At the r2SCAN meta-GGA level, Ga4Al3P3Sb4 in R3m, rhombohedral ((0001)-plane biaxial strain: -0.8%) shows a strain energy per atom of 1.510 meV per atom and an average in-plane normal stress (+ tensile, − compressive) of -1.165 GPa. At the HSE06 hybrid DFT level, Rb5CuAs2 in R-3m, rhombohedral (keeping the Cs5CuAs2 lattice) shows a computed bandgap of 0.71 eV. At the PET-OMat-S (machine-learned potential) level, ordered In0.5Ga0.5Bi in Pmm2, orthorhombic (remark: doubtful: it relaxed to a cell whose proportions differ from the given one's by over 8%) shows an E_f of 0.07 eV per atom. At the r2SCAN meta-GGA level, NbPt in R-3m shows a computed bandgap of 0.00 eV. In experiments on NbPt (phase not stated), the band gap is 0 eV (a metal, no gap). According to GGA-PBEsol, Sc4CSb2 in I4/mmm, tetragonal has a bulk elastic modulus of 86 GPa. According to r2SCAN meta-GGA, Sc2TaN3O in Immm, orthorhombic has an E_f of -1.72 eV per atom. At the r2SCAN meta-GGA level, ordered Cd0.6Mg0.4Te in R3m, rhombohedral (+2.4% (0001) biaxial strain, out-of-plane dimension fixed) shows a m_h* (harmonic average over directions) of 0.316 m_0, a strain energy per atom of 10.35 meV per atom and an average in-plane normal stress (+ tensile, − compressive) of 2.002 GPa. According to MN15-L, Cu2Al3 in P-3m1, trigonal ((10-10)-plane biaxial strain: -0.8%) has a DOS near E_F (about ±0.2 eV) of 0.210 states/eV per atom. According to MACE-MPA-0 (machine-learned potential), CoAu5 in P4/mmm, tetragonal (+1.5% (001) biaxial strain, out-of-plane dimension fixed) has a strain energy per atom of 6.373 meV per atom and an average in-plane normal stress (+ tensile, − compressive) of 3.819 GPa. At the HSE12 level, CaIn2SiO6 in Cc shows a computed lowest direct bandgap of 4.255 eV. At the HSE06 hybrid DFT level, MgZnHg4S2Se4 in Cm, monoclinic shows a computed bandgap of 1.02 eV. According to rVV10, O in P41212 (at 2 GPa) has a net spin moment of 1.00 μ_B/atom. At the DD-r2SCANH level, CsRbNaAs in P63mc, hexagonal (pressure: 1 GPa) shows a computed lowest direct bandgap of 1.330 eV. At the r2SCAN+D3(BJ) level, C2H7N3S2 in P-1 shows a lattice parameter along the a axis of 4.596 Å, a b-axis length of 6.971 Å, a c lattice constant of 8.635 Å, a density of 1.694 g/cm3, an avg. NN distance r_NN of 1.192 Å and a min. N–1NN distance of 1.029 Å. According to DFT-LDA, low-temperature orthorhombic La2NiO4 has a DOS near E_F (about ±0.4 eV) of 0.285 states/eV per atom, a DOS spin polarization near E_F of -42.64 % and a highest spin magnetic moment among all atomic sites of 0.429 Bohr magnetons. Experimentally, it has an ordered moment of 1.7 μB (for Ni, roughly, by neutron diffraction). At the rVV10 level, C20H16Br2 in P-1, triclinic (pressure: 1.5 GPa) shows a m_h* (harmonic average over directions) of 2.834 m_0. At the r2SCAN meta-GGA level, Zr4AlIn in Cm shows a computed bandgap of 0.00 eV. At the PBEsol+DMFT level, CoPt6Sn in P4/mmm, tetragonal shows a largest local d moment surviving at long times in the paramagnet of 1.794 Bohr magnetons and a max. d-shell μ_inst of 1.975 Bohr magnetons. According to r2SCAN meta-GGA, Mg4CdHgS6 in P2/m has a m_h* (harmonic average over directions) of 0.639 m_0. At the DFT-LDA level, tetrafluoromethane phase II (pressure: 4 GPa) shows a CBM effective mass of 1.67 m_0. According to rev-vdW-DF2, AsS2 in P-3m1, trigonal has a DOS near E_F (about ±0.2 eV) of 0.474 states/eV per atom, a mean magnitude of the group velocity on the Fermi surface of 4.730 10⁵ m/s, a G_VRH of 17.62 GPa, a Young's modulus E in the Hill approximation of 46.00 GPa, an energy per atom referenced to the P21 structure of 108.7 meV per atom and an isotropic Poisson ratio (VRH) of 0.305. According to HSE06 hybrid DFT, Mg6SnSiNF in F-43m, cubic has a computed bandgap of 0.00 eV. At the MACE-MPA-0 (machine-learned potential) level, PbSn2Mg2Te5 in I4mm, tetragonal (uniaxial [110] strain of +1%) shows a strain energy per atom of 0.753 meV per atom and a uniaxial stress σ (positive in tension) of 0.763 GPa. At the r2SCAN meta-GGA level, SrMgPd4Sn2 in R-3m, rhombohedral shows a volume per atom of 20.1 A^3/atom.